Relaxed structures from a DFT study of Fe on Zr's site in HfZrO4 (Cmmm)

They can include metastable forms and reference structures, such as a clean host or a free molecule. Learned potentials proposed many of the starting structures, and made any amorphous part.

A periodic cell (FeHf12O48Zr11, charge +2, net moment 6 μB), relaxed in HSE06 with forces of up to 0.18 eV/Å left:
72
Lattice="6.855 -6.8707 0 -6.855 -6.8707 0 0 0 -9.7154" pbc="T T T"
O -1.351 -10.294 -9.706
O 1.355 -10.321 -9.706
Hf 0.001 -6.872 -9.696
O -1.351 -3.45 -9.706
O 1.355 -3.423 -9.706
Hf 0.002 -0.001 -9.696
O -4.668 -6.872 -9.509
O -2.183 -6.872 -9.51
O -0.019 -12.407 -8.1
Zr 0.002 -10.307 -8.1
O 3.429 -8.984 -8.1
O -3.426 -8.946 -8.1
O 0.022 -8.208 -8.1
Fe -3.426 -6.872 -8.099
Zr 3.429 -6.872 -8.1
O 0.022 -5.536 -8.1
O -3.426 -4.797 -8.1
O 3.429 -4.76 -8.1
Zr 0.002 -3.437 -8.1
O -0.019 -1.337 -8.1
O -4.668 -6.872 -6.689
O -2.183 -6.872 -6.69
O -1.352 -10.294 -6.494
O 1.355 -10.321 -6.493
Hf 0.001 -6.872 -6.503
O 2.09 -6.872 -6.475
O 4.768 -6.872 -6.475
O -1.352 -3.45 -6.494
O 1.355 -3.424 -6.493
Hf 0.002 -0.001 -6.503
Hf 3.429 -10.198 -6.409
Hf 3.429 -3.546 -6.409
O 0.057 -12.418 -4.88
Zr 0.002 -10.307 -4.859
O -3.425 -8.967 -4.892
O -0.054 -8.196 -4.88
Zr -3.426 -6.872 -4.907
O -0.055 -5.548 -4.88
O -3.425 -4.777 -4.892
Zr 0.002 -3.437 -4.859
O 0.057 -1.326 -4.88
O 3.429 -8.975 -4.818
Zr 3.429 -6.872 -4.842
O 3.429 -4.769 -4.818
O -1.33 -10.312 -3.242
O 1.334 -10.303 -3.242
Hf -3.426 -10.234 -3.242
Hf -6.828 -6.872 -3.242
O -4.728 -6.872 -3.242
O -2.124 -6.872 -3.242
Hf -0.023 -6.872 -3.242
O 2.081 -6.872 -3.242
O 4.777 -6.872 -3.242
Hf -3.426 -3.51 -3.242
O -1.33 -3.432 -3.242
O 1.334 -3.441 -3.242
O 3.429 -8.975 -1.666
O 3.43 -4.769 -1.666
O 0.058 -12.419 -1.604
Zr 0.001 -10.308 -1.625
O -3.426 -8.967 -1.592
O -0.054 -8.197 -1.604
Zr -3.426 -6.872 -1.577
Zr 3.429 -6.872 -1.642
O -0.054 -5.547 -1.604
O -3.426 -4.777 -1.592
Zr 0.001 -3.436 -1.625
O 0.058 -1.325 -1.604
Hf 3.429 -10.198 -0.075
Hf 3.429 -3.546 -0.075
O 2.09 -6.872 -0.009
O 4.768 -6.872 -0.009

A periodic cell (FeHf12O48Zr11, charge +1, net moment 7 μB), relaxed in HSE06 with forces of up to 0.10 eV/Å left:
72
Lattice="6.855 -6.8707 0 -6.855 -6.8707 0 0 0 -9.7154" pbc="T T T"
O -1.351 -10.271 -9.702
O -4.767 -6.864 -9.686
O -2.12 -6.866 -9.652
Hf -0.051 -6.863 -9.698
O 2.09 -6.871 -9.698
O 1.359 -3.41 -9.699
Fe -3.558 -6.7 -8.165
O -0.017 -12.402 -8.104
Zr 0.013 -10.307 -8.101
O 3.443 -8.992 -8.104
O -3.403 -8.875 -8.087
O 0.004 -8.193 -8.077
Zr 3.493 -6.901 -8.12
O 0.016 -5.532 -8.08
O -3.412 -4.782 -8.085
O 3.442 -4.755 -8.103
Zr -0.014 -3.424 -8.101
O -0.024 -1.325 -8.106
O -2.083 -6.849 -6.552
O -1.351 -10.283 -6.497
O 1.337 -10.301 -6.477
Hf -6.817 -6.867 -6.495
O -4.733 -6.872 -6.548
Hf 0.147 -6.863 -6.484
O 2.15 -6.867 -6.481
O 4.783 -6.869 -6.471
Hf -3.424 -3.45 -6.483
O -1.327 -3.429 -6.474
O 1.363 -3.406 -6.503
Hf 3.434 -3.549 -6.42
O 0.018 -12.406 -4.864
Zr 0.005 -10.299 -4.86
O -3.408 -8.98 -4.89
O 3.435 -9.004 -4.854
O -0.018 -8.189 -4.883
O -0.006 -5.534 -4.883
O -3.406 -4.805 -4.883
Zr 0.006 -3.418 -4.862
O 0.03 -1.318 -4.861
Zr -3.573 -6.891 -4.812
Zr 3.474 -6.927 -4.841
O 3.436 -4.785 -4.837
O -2.128 -6.886 -3.254
O 2.077 -6.892 -3.262
Hf -3.418 -10.277 -3.243
O -1.331 -10.298 -3.244
O 1.338 -10.306 -3.247
O -4.779 -6.883 -3.208
Hf -0.041 -6.861 -3.248
O 4.753 -6.891 -3.223
Hf 6.828 -6.858 -3.229
Hf -3.418 -3.477 -3.239
O -1.322 -3.437 -3.246
O 1.346 -3.431 -3.248
O -0.008 -12.397 -1.62
Zr 0.009 -10.291 -1.624
O -3.424 -8.998 -1.612
O 3.424 -9.007 -1.629
O -0.022 -8.187 -1.618
Zr 3.357 -6.926 -1.622
O -0.011 -5.538 -1.619
O -3.422 -4.788 -1.62
O 3.421 -4.783 -1.65
Zr 0.012 -3.427 -1.626
O 0.006 -1.327 -1.621
Zr -3.382 -6.895 -1.546
Hf 3.43 -3.539 -0.071
O 1.338 -10.307 -0.004
Hf -6.844 -6.866 -0.008
O 4.752 -6.867 -0.032
Hf -3.419 -3.467 -0.005
O -1.326 -3.444 -0.012

A periodic cell (FeHf12O48Zr11, charge +2, net moment 4 μB), relaxed in DD-RSH-CAM with forces of up to 0.25 eV/Å left:
72
Lattice="6.855 -6.8707 0 -6.855 -6.8707 0 0 0 -9.7154" pbc="T T T"
O -1.348 -10.297 -9.705
O 1.355 -10.319 -9.707
Hf -0.001 -6.873 -9.703
O -1.351 -3.448 -9.707
O 1.352 -3.425 -9.704
Hf 0.002 -0.003 -9.704
O -4.693 -6.878 -9.567
O -2.158 -6.877 -9.57
O -0.014 -12.413 -8.099
Zr 0.005 -10.308 -8.101
O 3.428 -8.981 -8.099
O -3.425 -8.934 -8.101
O 0.024 -8.205 -8.099
Fe -3.423 -6.86 -8.108
Zr 3.424 -6.868 -8.106
O 0.016 -5.542 -8.099
O -3.425 -4.816 -8.1
O 3.429 -4.756 -8.099
Zr -0.001 -3.437 -8.101
O -0.022 -1.334 -8.099
O -4.68 -6.88 -6.624
O -2.171 -6.879 -6.624
O -1.348 -10.297 -6.496
O 1.354 -10.319 -6.493
Hf 0.016 -6.872 -6.501
O 2.099 -6.872 -6.475
O 4.757 -6.872 -6.475
Hf 6.832 -6.873 -6.502
O -1.352 -3.448 -6.493
O 1.352 -3.426 -6.495
Hf 3.429 -10.183 -6.405
Hf 3.429 -3.551 -6.405
O 0.042 -12.42 -4.879
Zr 0.001 -10.308 -4.859
O -3.425 -8.979 -4.887
O -0.037 -8.196 -4.877
Zr -3.419 -6.873 -4.888
O -0.039 -5.55 -4.878
O -3.425 -4.761 -4.89
Zr 0.003 -3.438 -4.86
O 0.041 -1.325 -4.879
O 3.429 -8.975 -4.819
Zr 3.428 -6.866 -4.839
O 3.429 -4.767 -4.82
O -1.326 -10.308 -3.243
O 1.33 -10.31 -3.243
Hf -3.426 -10.232 -3.24
Hf -6.827 -6.872 -3.243
O -4.727 -6.869 -3.237
O -2.124 -6.869 -3.236
Hf -0.02 -6.872 -3.241
O 2.093 -6.869 -3.242
O 4.766 -6.87 -3.243
Hf -3.426 -3.52 -3.24
O -1.326 -3.439 -3.244
O 1.329 -3.437 -3.243
O 3.43 -8.974 -1.666
O 3.43 -4.768 -1.665
O 0.039 -12.419 -1.611
Zr 0 -10.309 -1.626
O -3.426 -8.98 -1.594
O -0.032 -8.198 -1.611
Zr -3.426 -6.873 -1.564
Zr 3.432 -6.866 -1.641
O -0.035 -5.548 -1.611
O -3.426 -4.76 -1.592
Zr 0.003 -3.437 -1.626
O 0.037 -1.327 -1.612
Hf 3.429 -10.182 -0.079
Hf 3.429 -3.553 -0.08
O 2.098 -6.872 -0.011
O 4.76 -6.872 -0.01

A periodic cell (FeHf12O48Zr11, charge +1, net moment 3 μB), relaxed in DD-RSH-CAM with forces of up to 0.42 eV/Å left:
72
Lattice="6.855 -6.8707 0 -6.855 -6.8707 0 0 0 -9.7154" pbc="T T T"
O -1.36 -10.276 -9.705
O -4.715 -6.864 -9.675
Hf 0.02 -6.863 -9.694
O 2.113 -6.869 -9.701
Hf -3.436 -3.469 -9.709
O 1.347 -3.401 -9.703
O -2.073 -6.861 -9.622
O -0.004 -12.41 -8.1
Zr 0.002 -10.306 -8.099
O 3.436 -8.993 -8.099
O -3.426 -8.886 -8.1
O 0.04 -8.202 -8.1
Zr 3.511 -6.902 -8.1
Fe -3.465 -6.725 -8.099
O 0.04 -5.524 -8.1
O -3.435 -4.756 -8.099
O 3.435 -4.745 -8.1
Zr -0.027 -3.426 -8.1
O -0.006 -1.319 -8.1
O -2.07 -6.86 -6.574
O -1.36 -10.276 -6.494
O 1.32 -10.31 -6.474
Hf -6.781 -6.865 -6.481
O -4.712 -6.865 -6.53
Hf 0.022 -6.863 -6.506
O 2.115 -6.868 -6.499
O 4.767 -6.871 -6.457
Hf -3.436 -3.469 -6.489
O -1.331 -3.436 -6.469
O 1.347 -3.401 -6.497
Hf 3.419 -3.542 -6.416
Zr -3.273 -6.892 -5.013
Zr -0.002 -10.289 -4.862
O -3.443 -8.98 -4.859
O 3.416 -9.008 -4.856
O -0.023 -8.186 -4.869
Zr 3.379 -6.932 -4.884
O -0.009 -5.536 -4.871
O -3.445 -4.808 -4.853
Zr 0 -3.426 -4.859
O 0.004 -12.408 -4.847
O 3.416 -4.78 -4.841
O 0.017 -1.313 -4.839
Hf -3.43 -10.289 -3.241
O -1.338 -10.312 -3.243
O 1.319 -10.297 -3.241
O -4.793 -6.879 -3.24
O -2.117 -6.883 -3.243
Hf -0.017 -6.856 -3.241
O 2.074 -6.891 -3.242
O 4.693 -6.886 -3.241
Hf 6.684 -6.853 -3.243
Hf -3.43 -3.47 -3.243
O -1.329 -3.428 -3.242
O 1.332 -3.44 -3.242
O 0.002 -12.408 -1.638
Zr -0.004 -10.29 -1.622
O -3.442 -8.979 -1.625
O 3.416 -9.009 -1.628
O -0.024 -8.186 -1.615
Zr 3.377 -6.932 -1.599
O -0.011 -5.536 -1.613
O -3.444 -4.806 -1.632
O 3.416 -4.781 -1.642
Zr 0 -3.425 -1.625
O 0.015 -1.313 -1.645
Zr -3.271 -6.892 -1.47
Hf 3.419 -3.542 -0.069
O 1.319 -10.31 -0.01
Hf -6.782 -6.865 -0.004
O 4.767 -6.871 -0.028
O -1.331 -3.435 -0.015
